{"compound": "orthorhombic Ni4CoFe5", "space_group": "Cmmm, #65", "method": "SevenNet-l3i5 (machine-learned potential)", "bulk modulus [GPa]": 207}
{"compound": "orthorhombic C6H2Br2N2O", "space_group": "P2_12_12_1, #19", "method": "PET-OMat-S+D3(BJ) (machine-learned potential)", "remark": "doubtful: it relaxed to a cell whose proportions differ from the given one's by over 8%", "lowest optical phonon at the zone centre (negative if imaginary) [cm⁻¹]": 14.92}
{"compound": "rhombohedral TaCu3S3Te", "space_group": "R3m, #160", "system": "+2% [1-100] uniaxial strain, lateral dimensions fixed", "method": "r²SCAN", "mean electron effective mass [electron masses]": 1.14}
{"compound": "cubic Ag3Mn", "space_group": "Pm-3m, #221", "method": "r²SCAN", "remark": "not the ground state", "elastic constant C12 [GPa]": 90.21, "elastic constant C44 [GPa]": 54.91, "largest spin moment on one atom [μB]": 4.347, "Poisson's ratio (Hill average)": 0.352, "longitudinal speed of sound in a polycrystal [km/s]": 3.963, "transverse speed of sound in a polycrystal [km/s]": 1.893}
{"compound": "monoclinic IrTiHf2O8", "space_group": "C2/m, #12", "method": "LDA", "calculated band gap [eV]": 0.00}
{"compound": "tetragonal Mn5WHf4", "space_group": "P4/mmm, #123", "method": "r²SCAN", "remark": "doubtful", "lowest optical phonon at the zone centre (negative if imaginary) [cm⁻¹]": 44.49}
{"compound": "hexagonal SnSSe", "space_group": "P6_3mc, #186", "system": "+2% biaxial strain parallel to (0001)", "method": "LDA", "lowest optical phonon at the zone centre (negative if imaginary) [cm⁻¹]": 27.71}
{"compound": "ZrMo2O8", "space_group": "P-3m1", "system": "+2% uniaxial strain along [1-100]", "method": "r2SCAN+D3(BJ)", "remark": "doubtful: it relaxed to a cell whose proportions differ from the given one's by over 8%", "hole mass (harmonic mean over directions) [m_e]": 2.876, "energy relative to the unstrained cell [meV/atom]": 1.443, "uniaxial stress, positive in tension [GPa]": 1.403}
{"compound": "pavonite (Bi3AgS5)", "system": "-1.5% biaxial strain parallel to (100)", "method": "r²SCAN", "volume [Å³ per atom]": 24.7, "experiment": "unstrained Bi3AgS5 (C2/m): volume 24.46 Å³/atom (diffraction)"}
{"compound": "orthorhombic corrosive sublimate", "space_group": "Cmc2_1, #36", "system": "same cell size and shape as HgBr2", "method": "LDA", "remark": "doubtful", "hole mass (harmonic mean over directions) [m_e]": 1.486}
{"compound": "trigonal CuLaSeSO8", "space_group": "P3m1, #156", "method": "SCAN", "calculated band gap [eV]": 0.84}
{"compound": "trigonal MgCd5S3Se3", "space_group": "P3m1, #156", "method": "r²SCAN", "formation energy [eV per atom]": -0.90}